Computed values

Q: What does DD-RSH-CAM give for barium manganite [R3m, no. 160]?
A: The computed widest band gap in the vicinity of the Fermi level is 4.136 eV, the computed E_LUMO − E_HOMO is 4.136 eV and the maximum local spin moment is 3.019 Bohr magnetons.
Experiment gives BaMnO3 (P63/mmc) an ordered moment of 1.31 μB (for Mn, 1.7 K, neutron powder diffraction).

Q: What does PBEsol0 give for Te(Cu) in 3R β-CuCNS (sublattice concentration 1/8) (remark: doubtful)?
A: The computed widest band gap in the vicinity of the Fermi level is 1.800 eV.
In the lab, undoped CuCNS (beta, hexagonal (rhombohedral), R3m) shows a band gap of 3.6 eV (powder, UV-visible absorption).

Q: What does r²SCAN+D3(BJ) give for InAl3Te4 [P63mc]?
A: The computed widest band gap in the vicinity of the Fermi level is 1.105 eV and the computed E_LUMO − E_HOMO is 1.105 eV.

Q: What does EV93 give for As(S) in YbCsS2 [R-3m, no. 166] (sublattice concentration 1/14) (remark: 4f levels left out; 4f moments left out)?
A: The computed widest band gap in the vicinity of the Fermi level is 1.361 eV and the computed E_LUMO − E_HOMO is 0.350 eV.

Task: estimate the hybrid DFT (HSE06) result for Sb(P) (4-fold site) in magnesium tetraphosphide [P2_1/c, no. 14] (sublattice concentration 1/32).
Answer: computed widest band gap in the vicinity of the Fermi level 1.026 eV and computed E_LUMO − E_HOMO 1.026 eV

Q: What does hybrid DFT (HSE06) give for Se(S)^0 in PdRb2SSe [Cmc2_1, no. 36] (supercell size: 30 atoms)?
A: The computed widest band gap in the vicinity of the Fermi level is 2.105 eV and the computed E_LUMO − E_HOMO is 2.105 eV.

Task: estimate the HISS result for P(O) (4-fold site) in lanthanum orthoantimonate [C2/c, no. 15] (sublattice concentration 1/16) (remark: doubtful).
Answer: computed widest band gap in the vicinity of the Fermi level 2.011 eV

Task: estimate the hybrid DFT (HSE06) result for Te(Br) in BaHOBr [Pnma, no. 62] (sublattice concentration 1/8).
Answer: computed widest band gap in the vicinity of the Fermi level 2.861 eV, computed E_LUMO − E_HOMO 1.425 eV, total spin moment per cell 1 Bohr magnetons and maximum local spin moment 0.595 Bohr magnetons

Q: What does ωB97X give for orthorhombic calcium fluoride?
A: The computed widest band gap in the vicinity of the Fermi level is 14.94 eV and the computed E_LUMO − E_HOMO is 14.94 eV.
In experiments on CaF2 (Fm-3m), the band gap is 12.2 eV.

Task: estimate the hybrid DFT (HSE06) result for V(O)^0 (site 3 of 3) in MnSr2Ge2O7 melilite (supercell size: 48 atoms).
Answer: computed widest band gap in the vicinity of the Fermi level 3.181 eV, computed E_LUMO − E_HOMO 3.181 eV, total spin moment per cell 20 Bohr magnetons and maximum local spin moment 4.278 Bohr magnetons
Experimentally, undoped MnSr2Ge2O7 (P-421m) has a band gap of 3.5 eV (powder, diffuse reflectance).

Task: estimate the hybrid DFT (HSE06) result for a neutral Cl vacancy in a sheet of Ag2HfCl6 (36-atom cell).
Answer: computed widest band gap in the vicinity of the Fermi level 2.232 eV, computed E_LUMO − E_HOMO 1.235 eV, total spin moment per cell 1 Bohr magnetons and maximum local spin moment 0.145 Bohr magnetons

Q: What does hybrid DFT (HSE06) give for N(O) (4-fold site) in yttrium zirconate [C2/m, no. 12] (sublattice concentration 1/21)?
A: The computed widest band gap in the vicinity of the Fermi level is 2.862 eV, the computed E_LUMO − E_HOMO is 2.364 eV, the total spin moment per cell is 1 Bohr magnetons and the maximum local spin moment is 0.704 Bohr magnetons.

Task: estimate the DFT (r2SCAN) result for N(S) (next to 4 Cd) in ZnCd4S5 [I-4, no. 82] (20% N-doped).
Answer: computed widest band gap in the vicinity of the Fermi level 1.379 eV and computed E_LUMO − E_HOMO 0.000 eV

Q: What does HISS give for PbBa2B6O12 [R-3, no. 148]?
A: The computed widest band gap in the vicinity of the Fermi level is 5.869 eV and the computed E_LUMO − E_HOMO is 5.869 eV.

Task: estimate the hybrid DFT (HSE06) result for Rb incorporated on the K sublattice in tetragonal KFeO2 [I-42d] (1-in-8 replacement).
Answer: computed widest band gap in the vicinity of the Fermi level 4.602 eV, computed E_LUMO − E_HOMO 4.602 eV, total spin moment per cell 0.000 Bohr magnetons and maximum local spin moment 3.868 Bohr magnetons

Task: estimate the HSE06+D3(BJ) result for epsilon-indium monoselenide.
Answer: computed widest band gap in the vicinity of the Fermi level 1.143 eV and computed E_LUMO − E_HOMO 1.143 eV
When InSe (P-6m2) is measured, the band gap is 1.31 eV (4 K, near-band-edge photoluminescence peak).

Task: estimate the hybrid DFT (HSE06) result for triclinic bismuth niobate.
Answer: computed widest band gap in the vicinity of the Fermi level 3.960 eV and computed E_LUMO − E_HOMO 3.960 eV
When BiNbO4 (P-1) is measured, the band gap is 3.36 eV (powder, diffuse reflectance).

Q: What does DFT (r2SCAN) give for Pb5Sn3SSe7 [Pm]?
A: The computed widest band gap in the vicinity of the Fermi level is 0.347 eV and the computed E_LUMO − E_HOMO is 0.347 eV.

Q: What does r²SCAN+rVV10 give for ZrHf3S2Se6 [P3m1, no. 156]?
A: The computed widest band gap in the vicinity of the Fermi level is 0.608 eV and the computed E_LUMO − E_HOMO is 0.608 eV.

Task: estimate the hybrid DFT (HSE06) result for a neutral Sc vacancy in LuScB2O6 [R-3] (40-atom cell).
Answer: computed widest band gap in the vicinity of the Fermi level 5.039 eV, computed E_LUMO − E_HOMO 0.000 eV, total spin moment per cell 3 Bohr magnetons and maximum local spin moment 0.349 Bohr magnetons

Task: estimate the hybrid DFT (HSE06) result for Sb(W) (next to 4 S and 2 Se) in a sheet of WSSe (8.33% Sb-doped).
Answer: computed widest band gap in the vicinity of the Fermi level 0.705 eV and computed E_LUMO − E_HOMO 0.000 eV

Task: estimate the hybrid DFT (HSE06) result for S(O) (6-fold site) in tetragonal strontium titanate [I4/mcm, no. 140] (sublattice concentration 1/24).
Answer: computed widest band gap in the vicinity of the Fermi level 2.902 eV and computed E_LUMO − E_HOMO 2.902 eV
Experimentally, undoped SrTiO3 (perovskite, I4/mcm) has a band gap of 3.22 eV (single crystal, 8 K, photoluminescence).

Q: What does SCAN give for Te(I) (next to 5 Na and 1 Tl) in TlNa3I4 [Cmmm, no. 65] (25% Te-doped)?
A: The computed widest band gap in the vicinity of the Fermi level is 2.402 eV and the computed E_LUMO − E_HOMO is 0.000 eV.

Q: What does DFT (r2SCAN) give for Pb substituting for Cu in ScCuSe2 [P3m1] (1 in 9)?
A: The computed widest band gap in the vicinity of the Fermi level is 0.993 eV and the computed E_LUMO − E_HOMO is 0.000 eV.